Calculated properties

* NbV₄In (F4̄3m, no. 216): r²SCAN lattice constant a 7.172 angstrom
* Tl₂CdGeSe₄ (I4̄2m, no. 121): r²SCAN lattice constant a 8.107 angstrom, c-axis length 6.788 angstrom, D_calc 6.772 g/cc, mean NN distance 2.668 angstrom, minimum interatomic distance 2.384 angstrom [lab value: a = 8.014, c = 6.723 Å (tetragonal), density = 6.995 g/cm³ (tetragonal, calculated from X-ray cell)]
* Co7Al12 (P-1), Ge substituting for Al (site 4 of 6), 1 in 24: r²SCAN lattice constant a 4.664 angstrom, cell parameter along the b axis 6.292 angstrom, c-axis length 8.636 angstrom, average distance from the dopant site to its 5 nearest neighbors 2.412 angstrom, relative change in mean atomic volume 0.003 %
* Ba₄BiI₅ (Immm, no. 71): r²SCAN lattice constant a 5.239 angstrom, cell parameter along the b axis 9.454 angstrom, c-axis length 20.13 angstrom, D_calc 4.639 g/cc, mean NN distance 3.492 angstrom, minimum interatomic distance 3.460 angstrom
* TaFe₂Pt (I4̄m2, no. 119), Co_Fe (site 1 of 2), 1 in every 18 substituted: GGA-PBEsol lattice constant a 3.718 angstrom, c-axis length 7.795 angstrom, average distance from the dopant site to its 12 nearest neighbors 2.664 angstrom, relative change in mean atomic volume -0.136 %
* 4H-niobium(IV) selenide: r²SCAN+D3(BJ) lattice constant a 3.461 angstrom, c-axis length 25.23 angstrom [lab value: a = 3.44, c = 25.24 Å (4-layer polytype, refined powder X-ray diffraction)]
* tetragonal zircon BiVO4 (I41/amd), Co substituting for Bi, 25% Co: HSE06 lattice constant a 7.268 angstrom, c-axis length 6.466 angstrom, relative change in mean atomic volume -0.450 %
* GeS₂O₈ (C2/m, no. 12), N_O (site 2 of 3), 1 in every 24 substituted: r²SCAN+D3(BJ) lattice constant a 9.344 angstrom, cell parameter along the b axis 6.717 angstrom, c-axis length 4.457 angstrom, mean separation between the doped site and its nearest neighbour (NN) 1.518 angstrom, relative change in mean atomic volume 0.551 %
* Cd₃S₂Se (P6₃mc, no. 186): r²SCAN lattice constant a 4.228 angstrom, c-axis length 20.66 angstrom
* diindium pentatelluride(I), Si_In (site 2 of 2), Si doping level: 25%: r²SCAN+D3(BJ) lattice constant a 4.534 angstrom, cell parameter along the b axis 16.30 angstrom, c-axis length 13.40 angstrom, average distance from the dopant site to its 4 nearest neighbors 2.594 angstrom, relative change in mean atomic volume 0.265 %
* Ni₂SnAs (Pmmn, no. 59), Cd_Sn, 1 in every 8 substituted: r²SCAN lattice constant a 3.748 angstrom, cell parameter along the b axis 5.041 angstrom, c-axis length 6.515 angstrom, average distance from the dopant site to its 6 nearest neighbors 2.692 angstrom, relative change in mean atomic volume -0.130 %
* La₈Bi₄SbTe₃ (R3̄m, no. 166): r²SCAN lattice constant a 9.325 angstrom, c-axis length 22.79 angstrom